Crystal  Symmetry  Case  Theory  Result  measured
Ca5Cu4S7  P63/mmc  compare: mixture  BEEF-vdW against the same mixture relaxed again  formation energy from competing phases (BEEF-vdW) 30 meV atom⁻¹  -
Si1 Ti4  Pbcm  -  r2SCAN  density 4.39 g/cm³; E_compound − E_competing phases 130 meV atom⁻¹; cohesive energy Ec 4.98 eV per atom; density of states at the Fermi level 0.66 per eV per atom  -
Cr2 Cu3 F17  C2/m  -  r2SCAN+rVV10  atomic volume 11.5 A^3/atom  -
As4 Fe1 O1 Y4  P-4m2  -  r2SCAN+rVV10  density 5.61 g/cm³; E_compound − E_competing phases 137 meV atom⁻¹; cohesive energy Ec 5.49 eV per atom; density of states at the Fermi level 0.22 per eV per atom  -
monoclinic TiO  C2/m  -  r2SCAN+U  B0 179 GPa  -
I5 Y1 Yb1  C2/m  -  r2SCAN+rVV10  atomic volume 40.8 A^3/atom  -
Mg3Co2Ru  Fd-3m  -  r2SCAN  B0 85 GPa  -
NiSO3·5H2O  P1  -  r2SCAN+rVV10  B0 40 GPa  -
Hf1 Mg1 O6 Sc1 Ti1  R3  -  HSE06  calculated bandgap energy 2.65 eV  -
Mn4GaGe  P-6m2  (10-10) surface  r2SCAN  γ_surf 1.38 J/m2  -
Ir3 Pt3 Zr2(111)  P4mm  -  r2SCAN  γ_surf 2.56 J/m2  -
Ga4 Sb2 Se1 Sn1  I-42m  -  r2SCAN+rVV10  calculated bandgap energy 0.35 eV  -
NiCoMnMo4B7N7SeS7Cl6  P3  (0001) surface  r2SCAN+rVV10  γ_surf 0.17 J/m2  -
L12 TiNi3  -  -  r2SCAN  atomic volume 11.4 A^3/atom  TiNi3 (P63/mmc): volume 11.67 Å³/atom (diffraction)
Ba5 Fe4 K1 Mg1 O19 Rb1 W2  P63mc  -  HSE06  calculated Eg (direct) 3.86 eV  -
Hf3Mn2GaN  Fd-3m  -  r2SCAN  calculated bandgap energy 0.00 eV  -
Ge1 Ti6  P63/m  -  r2SCAN  atomic volume 16.6 A^3/atom  -
TaCo6Ni  P4/mmm  (111) surface  r2SCAN  work function Φ 4.60 eV  -
Fe1 Pt1 Sc2  Fm-3m  double counting: fixed, bands: pbesol, kelvin: 600  PBEsol+DMFT at 600 K with a fixed double counting, paramagnetic  DMFT spectral gap in the paramagnetic state 0.0 eV; ratio of the DMFT effective mass to the band mass 1.50; γ_DMFT per f.u. 5.4 mJ/(mol K²); largest PM-state long-lived site magnetic moment along one axis calculated with DMFT 0.47 Bohr magnetons; largest DMFT instantaneous on-site magnetic moment (z component) 1.75 Bohr magnetons  -
C3 Ca2 Mn2  C2/m  -  r2SCAN  formation enthalpy -0.09 eV per atom  -
ilmenite-type CaPbO3  -  -  DD-r2SCANH with spin-orbit coupling  calculated bandgap energy 3.60 eV  -
Ge1 Pt3 Se5  P21/m  -  r2SCAN+rVV10  magnetic moment 0.00 μB per atom  -
Al2 N4 Sn3  Pm  -  r2SCAN+rVV10  atomic volume 15.2 A^3/atom  -
ScAlNb2Te6  P-3m1  -  r2SCAN+rVV10  atomic volume 28.3 A^3/atom  -